Computed values

Compound  Symmetry  Theory  Remark  Formation energy per atom [eV atom⁻¹]  measured
InGa3AsP3  R3m  GGA-PBEsol  -  -0.31  -
CrFe2ZnN  P4/mmm  SCAN  doubtful: it includes the strain energy of another functional's geometry  -0.15  -
La2AsTe  P4/mmm  HSE06 hybrid DFT  doubtful: it includes the strain energy of another functional's geometry  -1.83  -
RhIrRuTa  Pmmm  GGA-PBEsol  -  -0.52  -
InAu₃  Pmm2  MS-PBEl  -  -0.12  -
AlGa₃P₃Sb  Cm  DFT-LDA  doubtful: it includes the strain energy of another functional's geometry  -0.34  -
AgGePSe  R3m  WC  doubtful: it includes the strain energy of another functional's geometry  -0.01  -
GaSr₃O  Pm-3m  HSE06 hybrid DFT  -  -1.27  -
Cd5SnS4Se2  P-3m1  r2SCAN meta-GGA  -  -0.66  -
ZrYAs  P4/nmm  r2SCAN meta-GGA  -  -1.15  -
BiAu₂Ca₄P  P2/m  DFT-LDA  doubtful: it includes the strain energy of another functional's geometry  -0.92  -
Mo2N  P63/mmc  r2SCAN meta-GGA  -  -0.35  Mo2N (I41/amd): formation enthalpy = -81.89 kJ/mol, or -0.2829 eV/atom (powder, 298 K, combustion calorimetry)
NaIrSe2  R-3m  PET-OMat-S+D3(BJ) (machine-learned potential)  -  -0.59  -
Bi₃Sb₂Te  P-3m1  HSE06 hybrid DFT  -  0.01  -
In6PAs5  C222  PET-OMAD-S (machine-learned potential)  -  -0.20  -
SnY₂CaN  P4/mmm  rSCAN  -  -1.22  -